* NiPtGeO5 (Cc): r2SCAN+U energy of formation -1.23 eV/atom
* iron(III) phosphate (FePO4) (P-1): r2SCAN+U bulk modulus 76 GPa; vs lab value: FePO4 (P3121): bulk modulus = 24.2 GPa (high-pressure neutron powder diffraction)
* lithium iron nitride (Li3FeN2) (Pmma): r2SCAN computed band gap 1.53 eV
* Cu2SiO5 (P4/nmm): r2SCAN energy of formation -1.35 eV/atom
* LaRuSiO5 (P-1): r2SCAN density 5.88 g/cm³, energy above competing phases 97 meV/atom, cohesive energy 6.28 eV/atom
* sulfur monoxide (SO) (C2221): r2SCAN+rVV10 net moment 0.00 μB/atom
* NaTcO(AsO4) (C2/c): r2SCAN largest atomic moment 1.64 μB, magnetisation 0.36 T
* HfWO4 (P-421m): r2SCAN energy of formation -2.90 eV/atom
* InTe2 (P21/c): r2SCAN+rVV10 density 5.86 g/cm³, energy above competing phases 27 meV/atom, cohesive energy 2.88 eV/atom
* MgNi4S5 (I4/mmm): r2SCAN+rVV10 largest atomic moment 1.27 μB, magnetisation 0.00 T, lead of parallel spins over the best other order -293 meV per magnetic atom
* ScZrMn3Ga (P63mc): r2SCAN net moment 0.00 μB/atom
* Y3ScP4 (Pm-3m): r2SCAN bulk modulus 92 GPa
* YBiIn2O6 (Ibca): r2SCAN+rVV10 net moment 0.00 μB/atom
* B2 MgAu: r2SCAN shear modulus 33 GPa, Young's modulus 90 GPa
* ZnCO3·5H2O (P1): HSE06 computed least direct gap 6.22 eV
* NiSi2S5 (P-1): r2SCAN+rVV10 net moment 0.00 μB/atom